CrN₂W (#189) was studied in DFT-PBEsol, where its atomic volume equals 9.2 Å³ per atom.
Within SevenNet-l3i5 (machine-learned potential), ordered EuSe₀.₅Te₀.₅ (#166) (biaxially strained by +0.8% in the (0001) plane) is found to have an atomic volume of 32.7 Å³ per atom.
Within WC, SnSi4 (Cm) (+1% biaxial strain in the (010) plane) is found to have an atomic volume of 23.1 Å³ per atom.
ordered Cd₀.₅Zn₀.₅S (#26) was studied in Stillinger-Weber (force field), where its atomic volume equals 22.2 Å³ per atom.
Within DFT-PBEsol, rock-salt CZr is found to have an atomic volume of 12.7 Å³ per atom. When it is measured, the volume is 12.98 Å³/atom (298 K, diffraction).
Cd₂MgO₆Zn₃ (#8) (uniaxial [001] strain of +3%) was studied in MACE-MPA-0 (machine-learned potential), where its atomic volume equals 13.9 Å³ per atom.
Within GFN1-xTB (tight binding), gray tin (Sn) is found to have an atomic volume of 34.4 Å³ per atom. In experiments on it, the volume is 34.19 Å³/atom (diffraction).
O₃Pb₂Zn (#99) was studied in DFT (LDA), where its atomic volume equals 16.2 Å³ per atom.
Mg₂O₆TiZr (#107) was studied in MACE-MPA-0 (machine-learned potential), where its atomic volume equals 14.5 Å³ per atom.
HLiO (#129) (uniaxial [110] strain of -1.6%) was studied in PET-MAD-S 1.6+D3(BJ) (machine-learned potential), where its atomic volume equals 8.2 Å³ per atom. Measurements on unstrained HLiO (P4/nmm) find a volume of 9.08 Å³/atom (diffraction).
Within rigid-ion Morse (force field), MgNi₂O₃ (#164) (biaxially strained by -1% in the (0001) plane) is found to have an atomic volume of 9.2 Å³ per atom.
Within MACE-MPA-0 (machine-learned potential), Co₄MnPd₂Pt (#47) is found to have an atomic volume of 13.2 Å³ per atom.
GaInO₃ (#146) was studied in DFT-PBEsol, where its atomic volume equals 11.9 Å³ per atom. Experiment gives GaInO3 (P63/mmc) a volume of 11.42 Å³/atom (diffraction).
O₆RuSr₂Ti (#123) was studied in DFT-PBE, where its atomic volume equals 12.4 Å³ per atom.
Within DFT-PBEsol, Pd₅Pt₃Si₈ (#6) is found to have an atomic volume of 14.7 Å³ per atom.
FeGaO₃ (#148) was studied in PET-OMat-S (machine-learned potential), where its atomic volume equals 10.3 Å³ per atom.
CeNiSn (P63/mmc) was studied in DFT-PBEsol, where its atomic volume equals 21.1 Å³ per atom. In experiments on CeNiSn (Pnma), the volume is 21.77 Å³/atom (diffraction).
Within AM05, cubic GeSe (biaxially strained by +1.5% in the (001) plane) is found to have an atomic volume of 22.2 Å³ per atom. Measurements on unstrained GeSe (Pnma) find a volume of 22.57 Å³/atom (diffraction).
I₃P (#148) was studied in PBE+D3(BJ), where its atomic volume equals 36.1 Å³ per atom.
Si₂Ta₂TiZr (#38) (at p = 12 GPa) was studied in DFT-r2SCAN, where its atomic volume equals 15.8 Å³ per atom.
Within DFT-PBEsol, ScTaPt2Ga2 (Pmc21) is found to have an atomic volume of 16.1 Å³ per atom.
CdHgSTe (#156) (biaxially strained by -1% in the (0001) plane) was studied in SevenNet-l3i5 (machine-learned potential), where its atomic volume equals 31.1 Å³ per atom.
Within RPBE, AgNi₂Sn (#225) is found to have an atomic volume of 15.3 Å³ per atom.
Within DFT (LDA), CaF2-type CoSi₂ (biaxially strained by -1% in the (111) plane) is found to have an atomic volume of 12.2 Å³ per atom. In the lab, unstrained CoSi2 (Fm-3m) shows a volume of 12.87 Å³/atom (diffraction).
Hf4ZrN5 (R-3m) was studied in DFT-PBEsol, where its atomic volume equals 11.5 Å³ per atom.
Within DFT-PBEsol, Ge₃Si₂Sn (#119) is found to have an atomic volume of 23.4 Å³ per atom.
Within DFT-PBEsol, HfZr4V2N7 (Cm) (+1% biaxial strain in the (001) plane) is found to have an atomic volume of 11.0 Å³ per atom.
BiInO₂Se (#107) was studied in DFT-PBE, where its atomic volume equals 18.2 Å³ per atom.
Within MACE-MPA-0 (machine-learned potential), ordered SnS₁.₂₅Se₀.₇₅ (#8) (uniaxial [100] strain of -0.8%) is found to have an atomic volume of 25.2 Å³ per atom.
Within DFT-PBEsol, NbO₆Rb₂Sb (#225) is found to have an atomic volume of 13.0 Å³ per atom.
Within DFT (LDA), CdHg₂S₈Zn₅ (#6) is found to have an atomic volume of 20.7 Å³ per atom.
Fe₂Pd₃Pt₃ (#115) was studied in PET-OMat-S (machine-learned potential), where its atomic volume equals 14.8 Å³ per atom.